- Gd2S3-type Sc2O3 (Pnma, no. 62): hybrid DFT (HSE06) calculated band gap 4.03 eV; vs lab value: Sc2O3 (Ia-3): band gap = 6.3 eV
- Sb3NbO7 (C2221): hybrid DFT (HSE06) calculated band gap 1.99 eV
- PbTe (Cmcm): mTASK calculated band gap 0.97 eV; vs lab value: PbTe (rock salt, Fm-3m): band gap = 0.31 eV (300 K)
- PbCdSe2 (P3m1, no. 156): GW (G₀W₀@HSE06) calculated band gap 1.73 eV
- C3HClTe3 (P21/c, no. 14), pressurized to 4 GPa: HSEsol+SOC calculated band gap 1.07 eV
- ScGaAlN3 (P3m1): GW (G₀W₀@PBE) calculated band gap 2.55 eV
- PdGeS (Pca21, no. 29), -0.75% biaxial strain parallel to (010): mBJ calculated band gap 0.39 eV
- InAl3As4 (Fmm2, no. 42): sX-LDA calculated band gap 1.81 eV
- Ag2HgSnSTe3 (Cc, no. 9): HISS calculated band gap 0.68 eV
- Co2Ag3Cu3 (Amm2): HSE03 calculated band gap 0.00 eV
- InGaCdO4 (R3m, no. 160): hybrid DFT (HSE06) calculated band gap 2.26 eV
- Ir3CuAl3 (R3m, no. 160), -3.6% biaxial strain parallel to (10-10): OFR2 calculated band gap 0.00 eV